sphalerite-type cadmium selenide (110) surface, 12.9 Å film by GGA-PBE → surface energy per unit area 0.27 J/m2
Sc5InN6 in C2/m by GGA-PBE → direction-averaged hole mass mh (harmonic mean) 0.481 mₑ
C3HfN3Nb2Zr3 (10-10) surface in P31m, 4.8 Å film by PET-OMAD-S (machine-learned potential) → surface energy per unit area 2.94 J/m2
BeCd3S2Se2 in Cmm2, neutral antisite cadmium on the beryllium sublattice, 32-atom cell, from the pure elements by PET-MAD-S 1.6 (machine-learned potential) → formation energy 0.52 eV
C14 Laves phase Be2Cr by vdW-DF-cx (remark: doubtful) → calculated energy band gap 0.00 eV
ilmenite sodium antimonate (11-20) surface in R-3, 5.3 Å film by HSE (remark: doubtful: the cells may differ in a second way, such as a distortion that only some of them made, so their differences needn't come from the stated change) → calculated energy band gap 3.98 eV [lab value: bulk NaSbO3 (ilmenite, R-3): band gap 3.6 eV]
C3HfTa2 in Immm by r²SCAN → ΔEf -0.91 eV atom⁻¹
MnZnSe2 in P3m1 by GGA-PBEsol → a-axis length 4.042 Å, cell parameter along the c axis 6.642 Å, mass per unit volume 4.918 g/cm3, average nearest-neighbor distance ⟨dNN⟩ 2.462 Å, smallest interatomic separation 2.442 Å [lab value: Zn0.5Mn0.5Se (alloy, wurtzite, P63mc): density 4.7869 g/cm³ (X-ray density, X-ray diffraction)]
Cu (copper) by GGA-PBEsol → a-axis length 3.566 Å, mass per unit volume 9.307 g/cm3, average nearest-neighbor distance ⟨dNN⟩ 2.522 Å, smallest interatomic separation 2.522 Å [lab value: a = 3.615 Å (polycrystal, electropolished, commercial-purity copper M1, X-ray diffraction), density 8900 kg/m³, or 8.9 g/cm³ (300 K)]
As2In3N (100) surface in Imm2, 8.1 Å film by GGA-PBE → VBM depth below vacuum 5.03 eV
2H-WS2 in P63/mmc, sheet, 4 layers by DFT-LDA → VBM depth below vacuum 5.33 eV [lab value: WS2 (R3m): ionisation energy 5.74 eV (film, 1 layer)]
Fe2O3Sr (100) surface in Cmmm, 5.8 Å film by revPBE → calculated energy band gap 0.00 eV
S3Sb4Sc4Se8Te, 2D slab by GGA-PBEsol (remark: doubtful) → conduction band minimum below the vacuum level 3.86 eV
Be5CdO6 in Cm, neutral beryllium vacancy defect (site 3 of 5), 36-atom cell, from the pure elements by DFT-LDA → formation energy 8.35 eV
cubic palladium diselenide (010) surface, 12.5 Å film by GGA-PBE → work function Φ 4.93 eV [lab value: PdSe2 (puckered pentagonal layered, Pbca): work function 4.88 eV (film, 20 layers, Kelvin probe force microscopy)]
CsAlBr4 (cesium tetrabromoaluminate) in Pnma, (001) slab, 10.3 Å film by DFT-LDA (remark: doubtful: it includes the strain energy of another functional's geometry) → surface energy per unit area 0.08 J/m2
Y8Bi3SbS6 in P-6m2 by GGA-PBEsol → Y4Sb2S3–Y4Bi2S3 mixing energy (P-6m2 endmembers as reference) 4.817 meV per atom
SiO2 (silica) in P1 by GGA-PBE → calculated widest gap in the density of states around EF 5.590 eV, calculated electronic gap between occupied and empty levels 5.590 eV [lab value: SiO2 (quartz, P3121): band gap 9.0 eV (approximate)]
AuCsO (100) surface in Cmcm, 8.7 Å film by HSE06@PBE → VBM depth below vacuum 3.77 eV
Al2As5GaIn2 in R3m by GGA-PBEsol (remark: doubtful: the gap is so narrow that the bands may be inverted) → direction-averaged hole mass mh (harmonic mean) 0.067 mₑ
SbSe4V in Imma by GGA-PBEsol → a-axis length 6.800 Å, b 7.905 Å, cell parameter along the c axis 10.87 Å, mass per unit volume 5.555 g/cm3, average nearest-neighbor distance ⟨dNN⟩ 2.517 Å, smallest interatomic separation 2.464 Å
CdO2Zn (11-20) surface in R3m, 6.9 Å film by PBE+D3(BJ) → conduction band minimum below the vacuum level 4.87 eV
S3TaTeW in P3m1, neutral antisite tellurium on the tungsten sublattice, 24-atom cell, from the pure elements by rev-vdW-DF2 → formation energy 4.10 eV
CdMg8O10Zn in P2/m by MACE-MPA-0 (machine-learned potential) → average volume per atom 10.1 A^3/atom